Computed values

HfO3 in Cmcm, +0.5% biaxial strain in the (010) plane
functional: MS0
electron effective mass: 0.94 mₑ

CAl4Cl6O in R3m
functional: MS1
electron effective mass: 1.83 mₑ

thiourea (CH4N2S) in Pnma
functional: mBJ
electron effective mass: 1.82 mₑ

Rb2AgTlF6 in C2/m, -1% [100] uniaxial strain
functional: DFT-PBEsol
electron effective mass: 0.51 mₑ

CuAu-ordered InGaP2 in P-4m2, (001)-plane biaxial strain: +1.2%
functional: DFT (LDA)
electron effective mass: 0.06 mₑ
experimental value: InGaP2 (alloy, F-43m): electron mass = 0.092 m_e (film, optically detected cyclotron resonance)

IrTeF in P3m1
functional: r2SCAN+rVV10
electron effective mass: 0.97 mₑ

YZn2SbO6 in R3
functional: DFT-PBEsol
electron effective mass: 0.30 mₑ

GaAlP2 in R3m
functional: revTPSS
electron effective mass: 0.34 mₑ

Na5CuO2Te in P4/mmm, +1.2% shear strain between [100] and [001]
functional: DFT-PBEsol
electron effective mass: 0.47 mₑ

Na2InBiCl6 in R3, lattice fixed to that of Na2InBiBr6
functional: DFT-PBEsol
remark: doubtful
electron effective mass: 0.94 mₑ

CH6N4O4 in P21/c, at 4 gigapascals
functional: r2SCAN+D4
remark: doubtful
electron effective mass: 3.93 mₑ

Ag4SiGeS6 in Cm, at 4 GPa
functional: DFT-r2SCAN
electron effective mass: 0.28 mₑ